Crystal & Space group & System & measured & Functional & Remark & Result \\
\hline
tetragonal silicon disulfide & - & under biaxial strain of -1.6% in the (100) plane & unstrained SiS2 (I-42d): volume 21.34 Å³/atom (diffraction) & SG4 & - & volume 21.0 Å³ per atom \\
Sn1 Ti2 & P6$_{3}$/mmc & under biaxial strain of -1.5% in the (0001) plane & - & hybrid DFT (HSE06) & - & energy relative to the unstrained cell 8.792 meV/atom; mean in-plane stress, positive in tension -5.352 GPa \\
Mg1 O2 Zn1 & P4/nmm & at p = 4 GPa & Mg0.5Zn0.5O (alloy): band gap 4.5 eV (film) & hybrid DFT (HSE06) & - & theoretical band gap 3.85 eV \\
LaCrO3 & R-3c & - & LaCrO3 (Pnma): formation enthalpy -1536 kJ/mol, or -3.184 eV/atom (298.15 K, from solid-state cell emf measured at 875-1175 K) & hybrid DFT (HSE06) & not the ground state & energy of formation -3.04 eV per atom \\
ZnNiP & I4/mmm & - & - & r2SCAN+rVV10 & - & theoretical band gap 0.00 eV \\
S1 Se1 Te1 Zn3 & Cm & shear strain of +2.25% between the [001] and [010] directions & - & hybrid DFT (HSE06) & - & theoretical band gap 2.12 eV \\
Ba1 Cl8 Sr3 & Pm$\bar{3}$m & - & - & DFT-PBEsol & - & longitudinal speed of sound in a polycrystal 4.098 km/s; transverse speed of sound in a polycrystal 2.062 km/s; elastic Debye temperature 225.3 K \\
Mg2 Pb4 Se5 Te1 & P3m1 & - & - & vdW-DF & - & theoretical band gap 1.20 eV \\